Q: What does r²SCAN give for Ta₄AlC₃ (space group P6₃/mmc)?
A: The bulk modulus K is 249 GPa.
Measurements on Ta4AlC3 (P63/mmc) find a bulk modulus of 261 GPa (powder, anvil cell compression).

Q: What does r²SCAN give for D022 Pd₃In?
A: The bulk modulus K is 161 GPa.

Task: estimate the r²SCAN result for HfZr (space group Pmma).
Answer: bulk modulus K 103 GPa

Q: What does r²SCAN give for GeSi₇ (space group P4̄3m)?
A: The bulk modulus K is 94 GPa.

Task: estimate the r2SCAN+rVV10 result for Cu2SnTe3 (space group Imm2).
Answer: bulk modulus K 54 GPa

Q: What does r²SCAN give for CaHg3 (space group P63/mmc)?
A: The bulk modulus K is 44 GPa.

Q: What does r²SCAN give for FeSbTe (space group P21/c)?
A: The bulk modulus K is 102 GPa.

Task: estimate the r²SCAN result for La3CuGe3 (space group Imm2).
Answer: bulk modulus K 70 GPa

Task: estimate the r²SCAN result for Hf₂NiAl₃ (space group R3̄m).
Answer: bulk modulus K 140 GPa

Q: What does r²SCAN give for YMoN₃ (space group C2/c)?
A: The bulk modulus K is 60 GPa.

Q: What does r²SCAN give for Hf3AlC2 MAX phase (space group P63/mmc)?
A: The bulk modulus K is 165 GPa.

Q: What does r²SCAN give for Ni₃RuSi₂ (space group Pmc2₁)?
A: The bulk modulus K is 234 GPa.